Simulation summary

Formula  Symmetry  Case  Theory  Remark  Average volume per atom [Å3/atom]  observed
Y2TaNbO8  C222  +1.2% uniaxial strain along [001]  PET-MAD-S 1.6+D3(BJ) (machine-learned potential)  -  14.6  -
O8SnTi2Zr  Pmm2  P = 9 GPa  DFT (PBEsol)  -  10.0  -
Ga2In2SSe3  P3m1  -1% axial strain in the [11-20] direction  SevenNet-0+D3(BJ) (machine-learned potential)  -  26.3  -
B2NSb  P-3m1  -  DFT-LDA  -  12.4  -
cubic BaO3Ti  Pm-3m  -  LAK  -  13.2  volume = 12.86 Å³/atom (diffraction)
Ti2CO2  I-4m2  -  MACE-MPA-0+D3(BJ) (machine-learned potential)  doubtful: it relaxed to a cell whose proportions differ from the given one's by over 8%  11.9  -
PbMgSeTe  P3m1  -  DFT (PBEsol)  -  34.2  -
CdF6FeK2  P4/mmm  -  PBE+U  -  16.4  -
FeCrSiGe  P21  -0.5% biaxial strain in the (100) plane  DFT (PBEsol)  -  11.9  -
Pd2Pt  Immm  -  PET-OMat-S (machine-learned potential)  -  15.3  -
GaAlBi2  P-4m2  -1% uniaxial strain along [001]  DFT (PBE)  -  33.4  -
simple cubic Ge  Pm-3m  -  r2SCAN meta-GGA  -  19.1  Ge (Fd-3m): volume = 22.64 Å³/atom (298 K, diffraction)
As3GaIn3P  R3m  +1.5% axial strain in the [11-20] direction  GFN1-xTB (tight binding)  -  26.3  -
As3GaIn3Sb  R3m  +0.5% (0001) biaxial strain  DFT (PBE)  -  30.0  -
Al4As3P  P-43m  -  GFN1-xTB (tight binding)  -  21.5  -
HfS8Ta2Zr  P422  -  PET-MAD-S 1.6 (machine-learned potential)  -  19.8  -
As3Nb8P5  Cm  +1% (001) biaxial strain  DFT (PBEsol)  -  16.3  -
Si4TaTi  Pmma  -  SevenNet-0 (machine-learned potential)  -  14.7  -
NbO6PbSnZr  P4mm  P = 5 GPa  r2SCAN meta-GGA  -  13.7  -
O6RuSr2Ti  I4/m  +0.8% (001) biaxial strain  MACE-MPA-0 (machine-learned potential)  -  12.6  -
As2O3  P-3m1  -  MACE-MPA-0 (machine-learned potential)  -  11.8  As2O3 (P21/c): volume = 15.41 Å³/atom (diffraction)
AlInN4Sc2  P2/m  -  DFT (PBE)  -  11.2  -
HfPtSe4  C2/m  -  rev-vdW-DF2  -  23.5  -
fcc Pt  -  -  DFT (PBEsol)  -  15.0  volume = 15.08 Å³/atom (diffraction)
PtMn  P4/mmm  -  DFT (PBEsol)  not the ground state  14.5  volume = 13.79 Å³/atom (diffraction)
SrAl2SnO6  P4/mmm  -  DFT (PBE)  -  10.6  -
A-type O3Sc2  -  +1.2% axial strain in the [11-20] direction  PET-MAD-S 1.6 (machine-learned potential)  -  11.0  unstrained O3Sc2 (Ia-3): volume = 11.96 Å³/atom (diffraction)
AgO5SeV  Pbcm  +1.5% (100) biaxial strain  DFT (PBEsol)  -  13.3  -
O6Si2Zr  C2  -  DFT (PBEsol)  -  15.7  -
O4TiZr  I-4m2  +1% (001) biaxial strain  rigid-ion Morse (force field)  -  13.1  -
Li2MnO8Ta3  R3m  -  DFT (PBEsol)  -  11.3  -
Ga2NP  R3m  -  DFT (PBEsol)  -  15.6  -